According to PBEsol, MoNiRu2 (space group P-6m2, hexagonal) (remark: without LO-TO splitting) has a top optical phonon of 249 cm⁻¹. At the optPBE-vdW level, GaNRuSr2 (space group P4/mmm, tetragonal) shows an energy of formation of -0.48 eV per atom. At the r²SCAN+D3(BJ) level, S2Se4V2W (space group Cm, monoclinic) shows a lowest optical phonon at the zone centre (negative if imaginary) of 83.84 cm⁻¹. According to PBEsol, Cs2PbCl2At2 (space group I4/mmm) (at 1.5 GPa) has a computed band gap of 2.04 eV. At the mBEEF level, LaFe2Al (space group R-3m) shows a volume of 19.4 Å³ per atom. At the SevenNet-l3i5 (machine-learned potential) level, F2OSc2Se (space group R-3m, rhombohedral) shows an elastic constant C11 of 116.4 GPa, an elastic constant C12 of 121.9 GPa, an elastic constant C13 of 79.78 GPa, an elastic constant C33 of 133.9 GPa and an elastic constant C44 of 39.37 GPa. According to evGW@r²SCAN, Al2GaIn2N5 (space group Imm2, orthorhombic) has a computed band gap of 2.35 eV. At the PBEsol level, rhombohedral BaTiO3 (space group R3m) (+2% biaxial strain in the (10-10) plane) shows a volume of 13.1 Å³ per atom. Measurements on unstrained BaTiO3 (R3m) find a volume of 12.84 Å³/atom (diffraction).